Crystal, Symmetry, System, observed, Theory, Remark, Result
AgInSe2, No. 166, lattice fixed to that of NaInSe2, -, DFT-PBE, -, density of states within about 0.2 eV of the Fermi energy 0.263 states/eV per atom; average vF 3.746 10⁵ m/s
rock-salt TaC, Fm-3m, at 2.5 GPa, "TaC (B1, Fm-3m) at ambient pressure: C11 = 595 GPa (single crystal, ultrasonics), C12 = 150 GPa (single crystal, neutron data); TaC (Fm-3m) at ambient pressure: shear modulus = 216 GPa (room-temperature experiment of Brown et al. 1966), Young's modulus = 579 GPa", DFT (LDA), -, density of states within about 0.2 eV of the Fermi energy 0.308 states/eV per atom; average vF 9.687 10⁵ m/s; modulus of rigidity (Hill average) 240.0 GPa; Young's modulus E in the Hill approximation 591.9 GPa; elastic stiffness constant C11 829.5 GPa; elastic stiffness constant C12 140.2 GPa
TaAg3, No. 221, -, -, AM05, -, density of states within about 0.2 eV of the Fermi energy 1.795 states/eV per atom; average vF 2.181 10⁵ m/s
Nb3Al, No. 71, lattice fixed to that of Mo3Al, -, DFT-PBE, -, density of states within about 0.2 eV of the Fermi energy 0.992 states/eV per atom; average vF 3.445 10⁵ m/s
TiTaCu2, No. 47, -, -, DFT-r2SCAN, -, density of states within about 0.2 eV of the Fermi energy 0.865 states/eV per atom; average vF 4.005 10⁵ m/s; modulus of rigidity (Hill average) 55.32 GPa; Young's modulus E in the Hill approximation 149.2 GPa; ħω_p (directional average) 5.967 eV; ρ0λ averaged over transport directions 7.176 10⁻¹⁶ Ω m²
ordered Hf0.75Zr0.25N, No. 187, -, -, DFT-r2SCAN, doubtful, density of states within about 0.2 eV of the Fermi energy 0.263 states/eV per atom
PtRh, No. 164, -, -, WC+SOC, -, density of states within about 0.2 eV of the Fermi energy 1.645 states/eV per atom; average vF 3.136 10⁵ m/s
hcp Cd, -, "uniaxially strained by +1.6% along [0001], zero transverse strain", -, DFT-PBEsol, -, density of states within about 0.2 eV of the Fermi energy 0.216 states/eV per atom; average vF 14.49 10⁵ m/s; ħω_p (directional average) 7.979 eV; intraband plasma energy for polarisation parallel to the basal plane 7.842 eV; intraband plasma frequency ωp (E ∥ c) 8.246 eV; ρ0λ averaged over transport directions 12.09 10⁻¹⁶ Ω m²